BEEF-vdW predicts that cubic Cr₃Pt in Pm3̄n has a maximum local magnetic moment of 2.02 μ_B, a spontaneous magnetization of 0.00 T, an absolute DOS spin polarization at EF of 0.0 % and an E(lowest non-FM order) − E(FM) of -144 meV per magnetic atom.
DFT (r2SCAN) predicts that tetragonal NbRh₂B₂ in P4/mbm has a majority-minus-minority spin polarisation of the current of 0.0 %, a smallest principal plasma frequency of 3.95 eV, a largest principal value of the plasma frequency tensor of 4.59 eV, a product of bulk resistivity and electron mean free path of 10.9 10⁻¹⁶ Ω m², a ρλ along the best axis of 9.5 10⁻¹⁶ Ω m² and a ρλ figure of merit along the least favorable axis of 11.8 10⁻¹⁶ Ω m².
DFT (r2SCAN) gives tetragonal RaCuH₂ in I4/mcm a net spin moment of 0.0 Bohr magnetons per atom.
r2SCAN+rVV10 predicts that rhombohedral Sn₂TeCl₂ in R3̄m has a formation enthalpy of -0.8 eV atom⁻¹.
hybrid DFT (HSE06) gives 3R-CuInO₂ a calculated smallest direct band-gap energy Eg,dir of 2.59 eV.
DFT (r2SCAN) gives cubic Li₂HgSn in Fm3̄m a net spin moment of 0.0 Bohr magnetons per atom.
DFT (r2SCAN) gives Pt5PbSi in P4/mmm a net spin moment of 0.0 Bohr magnetons per atom.
hybrid DFT (HSE06) gives orthorhombic ordered LiMg₀.₅Zn₀.₅Sb in Pmc2₁ a calculated electronic band gap of 1.0 eV.
DFT (r2SCAN) gives monoclinic Na₂ZnGeS₄ in Pc (remark: without LO-TO splitting) a highest-frequency Γ mode without LO–TO splitting of 414 cm-1.
DFT (r2SCAN) gives rhombohedral HfNb₃GaC₃ in R3m a volume per atom of 13 Å^3/atom.
r2SCAN+rVV10 predicts that tetragonal Zr₂Si₂AsTe in P4mm has a formation enthalpy of -0.9 eV atom⁻¹.
DFT (r2SCAN) predicts that orthorhombic Zn₃V₂O₈ in Cmce has a mass per unit volume of 4.91 g cm⁻³, an energy above the lowest-energy combination of other phases of 0 meV per atom and an E_coh of 4.96 eV atom⁻¹. When it is measured, the density is 5000 kg/m³.
r2SCAN+rVV10 predicts that hexagonal La₅Ge₃P in P6₃/mcm has a volume per atom of 29 Å^3/atom.
DFT (r2SCAN) predicts that rhombohedral AlSiTe₃ in R3̄ has a volume per atom of 30 Å^3/atom.
a symmetry test for piezoelectricity gives tetragonal NaBaCoH₆ in P4/nmm a maximum energy harvesting figure of merit e31,f²/ε of 0.0 GPa, a hydrostatic piezoelectric coefficient dh of 0.0 pC/N, a maximum shear-mode piezoelectric charge coefficient of 0.0 pC/N and a max. thickness-shear k² of 0.0 %.
r2SCAN+U gives trigonal InAlMoO₆ in P321 a bulk modulus K of 191 GPa.
r2SCAN+rVV10 predicts that rhombohedral LaCdAsI₂ in R3m has a mass per unit volume of 5.44 g cm⁻³, an energy above the lowest-energy combination of other phases of 167 meV per atom and an E_coh of 3.40 eV atom⁻¹.
r2SCAN, initial state alone predicts that LiTiIr2 in P4/mmm (element: Ir) has an average iridium 4f7/2 XPS binding energy (initial-state estimate) of 59.59 eV and a range of initial-state Ir 4f7/2 binding energies across sites of 0.00 eV.
DFT (r2SCAN) predicts that rhombohedral TaVC₂ in R3̄m has a calculated electronic band gap of 0.0 eV.
DFT (r2SCAN) predicts that trigonal Rh₂IrH in P3̄m1 has a volume per atom of 11 Å^3/atom.
r2SCAN+rVV10 gives monoclinic BaPbGeI₄ in P2/m a net spin moment of 0.0 Bohr magnetons per atom.
DFT (r2SCAN) predicts that ScB2C2 in Pbam has a mass per unit volume of 3.26 g cm⁻³, an energy above the lowest-energy combination of other phases of 4 meV per atom, an E_coh of 6.87 eV atom⁻¹ and a DOS at the Fermi level of 0.18 per eV per atom. Experimentally, it has a density of 3.35 g/cm³ (from unit cell).
DFT-PBEsol gives monoclinic LiSbF₄ in P2₁ a formation enthalpy of -2.5 eV atom⁻¹.
hybrid DFT (HSE06) predicts that orthorhombic InSnCl₃ in Cmc2₁ has a calculated electronic band gap of 2.5 eV.
r2SCAN+D4 gives BiSbSeS2 in P3m1 a calculated smallest direct band-gap energy Eg,dir of 0.79 eV.
hybrid DFT (HSE06) predicts that tetragonal NH₄InBr₂ in P4̄m2 has a calculated smallest direct band-gap energy Eg,dir of 2.24 eV.
r2SCAN, of the electrons alone, at long wavelengths predicts that tetragonal ordered Cd₀.₅Zn₀.₅Se₂C₂N₂ in I4̄ has an index of refraction of 1.847 and a n_max − n_min of 0.072.
DFT (r2SCAN) predicts that orthorhombic K₃AuGe₄ in Pmmn has a volume per atom of 30 Å^3/atom. Experimentally, it has a volume of 30.13 Å³/atom (diffraction).
r2SCAN+D4 predicts that 2H-LiNbSe2 in P63/mmc has a formation enthalpy of -1.3 eV atom⁻¹.
DD-RSH-CAM with spin-orbit coupling gives NaInSe2 in I-42d a calculated electronic band gap of 3.0 eV.
r2SCAN+rVV10 gives tetragonal CaAlSi in I4₁md a formation enthalpy of -0.4 eV atom⁻¹.
DFT (LDA) gives Y8C3I9 in C2/m a calculated electronic band gap of 0.0 eV.